Computed values

r2SCAN+U run on GdFeO3-type LaVO3 finished: volume = 12.2 A^3/atom; vs lab value: volume = 12.08 Å³/atom (diffraction)
r2SCAN+rVV10 run on hexagonal MoTe2 (P-62c) finished: magnetic moment per atom = 0.00 μB per atom
RPA on RPBE's orbitals, for r2SCAN+rVV10's lowest face run on hexagonal Cu3Sb (P63/mmc) finished: E_surf (RPA) = 0.77 J/m^2
r²SCAN run on trigonal Ba2Zr6N9 (P-31m) finished: magnetic moment per atom = 0.00 μB per atom
r²SCAN run on monoclinic Cu2MgSiSe2S2 (C2) finished: theoretical band gap Eg = 1.68 eV
HSE06 run on monoclinic GaAsO4 (P21/c) finished: theoretical band gap Eg = 4.55 eV
r²SCAN run on GaCr(BO3)2 (R-3) finished: incompressibility = 215 GPa
r²SCAN run on rhombohedral Au2Hf3Zr4N6 (R-3m) finished: volume = 13.5 A^3/atom
HSE06 run on Ba3HgTe3 (P4/nmm) finished: theoretical direct band gap = 1.85 eV
r²SCAN run on CaSn2P2 (R-3m) finished: enthalpy of formation = -0.59 eV atom⁻¹
r2SCAN+rVV10 run on tetragonal BaIn2GeN4 (I-42m) finished: incompressibility = 118 GPa
r2SCANh run on rhombohedral TlCaSn2(SO4)6 (R3) finished: theoretical direct band gap = 2.76 eV, theoretical energy gap including spin-orbit interaction = 2.72 eV, crystal density = 3.58 g/cm³, decomposition energy ΔEd (compound minus competing phases) = 13 meV/atom
r2SCAN+rVV10 run on monoclinic Na3Li4Ag2As3 (Cc) finished: enthalpy of formation = -0.51 eV atom⁻¹
r²SCAN run on tetragonal ScTa4C4 (I4/m) finished: theoretical band gap Eg = 0.00 eV
r2SCAN+rVV10 run on Hf5Pt2Cu3In3Sn2 (C2) finished: shear modulus μ = 72 GPa, Young's modulus of elasticity = 182 GPa
PBEsol run on beta-WB (Cmcm), (150) slab finished: specific surface energy = 3.07 J/m^2